Computed values

- brucite H2MgO2, neutral magnesium-site vacancy (V_{Mg}), supercell size: 45 atoms: rVV10 calculated largest energy gap near the Fermi level 4.037 eV, calculated energy gap between occupied and unoccupied states 0.000 eV
- t-ZrO2, substitutional titanium impurity at the zirconium site (Ti_{Zr}), sublattice concentration 1/8: HSEsol calculated largest energy gap near the Fermi level 5.122 eV, calculated energy gap between occupied and unoccupied states 5.122 eV [experimental value: undoped ZrO2 (tetragonal, P42/nmc): band gap = 5.8 eV]
- Mg3Zn4O7 (R3m), neutral O vacancy (site 4 of 7), 42-atom cell: HSE06@PBE calculated largest energy gap near the Fermi level 1.523 eV, calculated energy gap between occupied and unoccupied states 1.523 eV
- zinc-blende InSb, neutral antimony-site vacancy (V_{Sb}), supercell size: 32 atoms: PBE+D3(BJ) calculated largest energy gap near the Fermi level 0.214 eV, calculated energy gap between occupied and unoccupied states 0.000 eV [experimental value: undoped InSb (cubic, F-43m): band gap = 0.18 eV (300 K)]
- Li2GeTeO6 (R3), neutral tellurium-site vacancy (V_{Te}), supercell size: 40 atoms: PBE0@PBE (remark: doubtful) calculated largest energy gap near the Fermi level 2.677 eV [experimental value: undoped Li2GeTeO6 (R3): band gap = 4.65 eV (powder, diffuse reflectance)]
- In7P2As5 (R3m), neutral As-on-P antisite (site 2 of 2), 42-atom cell: HSE06+D4 calculated largest energy gap near the Fermi level 0.590 eV, calculated energy gap between occupied and unoccupied states 0.590 eV
- Mo4Se5S3 (Cm), neutral Se vacancy (site 5 of 5), 24-atom cell: HSE06@PBE calculated largest energy gap near the Fermi level 0.617 eV, calculated energy gap between occupied and unoccupied states 0.617 eV
- ordered GaP0.125As0.75Sb0.125 (Pmm2), neutral antisite antimony on the arsenic sublattice (Sb_{As}) (site 2 of 3), supercell size: 32 atoms: PBEsol calculated largest energy gap near the Fermi level 0.256 eV, calculated energy gap between occupied and unoccupied states 0.256 eV
- YSc5N6 (Pmmm), Pb substituting for Sc (site 2 of 3), 1 in 10: PBE calculated largest energy gap near the Fermi level 0.390 eV, calculated energy gap between occupied and unoccupied states 0.000 eV
- alpha-WO3 (P4/nmm): PBE calculated largest energy gap near the Fermi level 0.600 eV, calculated energy gap between occupied and unoccupied states 0.600 eV [experimental value: WO3 (P21/c): band gap = 2.6 eV (n-type)]
- InAlO3 (P6_3/mmc): PBE calculated largest energy gap near the Fermi level 2.138 eV, calculated energy gap between occupied and unoccupied states 2.138 eV
- Sn3SSe5 (P31m), neutral tin-site vacancy (V_{Sn}), supercell size: 27 atoms: HSE06@PBE (remark: doubtful: the cell, or its vacuum, may be too small for this result) calculated largest energy gap near the Fermi level 1.101 eV, calculated energy gap between occupied and unoccupied states 1.101 eV [experimental value: undoped Sn3SSe5 (alloy, P-3m1): optical gap = 1.41 eV (300 K, piezoreflectance)]